kaliochalcite (KCu2H3S2O10) by hybrid DFT (HSE06) => calculated Eg^dir 4.20 eV
Ag2ZnSiO4 in Pc by hybrid DFT (HSE06) => calculated Eg^dir 2.34 eV
Y2CuFeO5 in Pnma by r2SCAN+U => calculated Eg^dir 1.56 eV
PbHg2F6 in Immm by hybrid DFT (HSE06) => calculated Eg^dir 4.04 eV
BiScSe3 in P63/mmc by r2SCAN+rVV10 => calculated Eg^dir 0.90 eV
Rb2LiNbO4 in Cmc21 by hybrid DFT (HSE06) => calculated Eg^dir 5.54 eV
YBi2SbTe6 in C2/m by r2SCAN+rVV10 => calculated Eg^dir 0.67 eV
MnZrSe3 in P-1 by r2SCAN+rVV10 => calculated Eg^dir 0.56 eV
ordered Cd0.5Zn0.5Se in P-4m2 by hybrid DFT (HSE06) => calculated Eg^dir 1.79 eV [measured: Cd0.5Zn0.5Se (alloy, F-43m): band gap 2.1 eV (experimental value quoted from Adachi's 2009 compilation)]
RuPS3 in C2/m by hybrid DFT (HSE06) => calculated Eg^dir 1.49 eV, calculated SOC-corrected band gap 1.38 eV
Ba3Cd2Sc2As2O5 in I4/mmm by hybrid DFT (HSE06) => calculated Eg^dir 2.05 eV
NiZrF6 in R-3 by r2SCAN+U => calculated Eg^dir 5.45 eV
K2Nb3SbO11 in P1 by DFT (r2SCAN) => calculated Eg^dir 3.10 eV
Cs4ON10 in C2 by hybrid DFT (HSE06) => calculated Eg^dir 2.11 eV, calculated SOC-corrected band gap 2.11 eV
SrFeO2 in Cmcm by hybrid DFT (HSE06) => calculated Eg^dir 3.34 eV
GeSi2Te5 in P-1 by r2SCAN+rVV10 => calculated Eg^dir 1.22 eV